alpha-CsPbCl₃, +1.6% isotropic strain within the (111) plane
functional: GGA-PBEsol
cell volume per atom: 35.7 Å3/atom
experimental value: unstrained CsPbCl3 (Pm-3m): volume = 35.22 Å³/atom (diffraction)

CdGa₂SnO₆ (space group P-6m2, no. 187)
functional: r²SCAN
cell volume per atom: 12.7 Å3/atom

Fe (space group Fm-3m, no. 225)
functional: GGA-PBEsol
remark: doubtful
cell volume per atom: 9.8 Å3/atom
experimental value: Fe (Im-3m): volume = 11.84 Å³/atom (diffraction)

NbMoO₅ (space group Amm2, no. 38), -2.25% isotropic strain within the (001) plane
functional: GGA-PBEsol
cell volume per atom: 13.1 Å3/atom

delta-MoN (space group P63mc)
functional: GGA-PBEsol
cell volume per atom: 9.8 Å3/atom
experimental value: volume = 10.01 Å³/atom (diffraction)

LuBiAl₂O₆ (space group P4/mmm, no. 123)
functional: MACE-MPA-0 (machine-learned potential)
cell volume per atom: 10.4 Å3/atom

HfSi₅N₈ (space group I-4, no. 82)
functional: GGA-PBEsol
cell volume per atom: 10.5 Å3/atom

Ba₂FeNbO₆ (space group P4/mmm, no. 123)
functional: MACE-MPA-0 (machine-learned potential)
cell volume per atom: 14.0 Å3/atom

α-Si₃N₄, -0.5% isotropic strain within the (0001) plane
functional: GGA-PBE
cell volume per atom: 10.6 Å3/atom
experimental value: unstrained Si3N4 (P31c): volume = 10.49 Å³/atom (diffraction)

Fe₂Pt₃Ni₃ (space group Cmmm, no. 65)
functional: MACE-MPA-0 (machine-learned potential)
cell volume per atom: 13.2 Å3/atom

HfNb₄C₅ (space group R-3m, no. 166), +2.4% isotropic strain within the (0001) plane
functional: r²SCAN+rVV10
cell volume per atom: 11.8 Å3/atom

tetragonal NaAlH₄, -3% isotropic strain within the (001) plane
functional: GGA-PBE
cell volume per atom: 11.1 Å3/atom
experimental value: unstrained NaAlH4 (I41/a): volume = 11.92 Å³/atom (diffraction)

AlBN₂ (space group Cm, no. 8)
functional: LDA
cell volume per atom: 9.8 Å3/atom

ordered Rb₀.₅Li₀.₅TaO₃ (space group Amm2, no. 38)
functional: revPBE
cell volume per atom: 13.3 Å3/atom

Bi2O2Se (space group I4/mmm)
functional: PET-MAD-S 1.6 (machine-learned potential)
cell volume per atom: 18.6 Å3/atom
experimental value: volume = 18.49 Å³/atom (diffraction)

GaAlN2 (space group P-4m2)
functional: GGA-PBEsol
cell volume per atom: 10.9 Å3/atom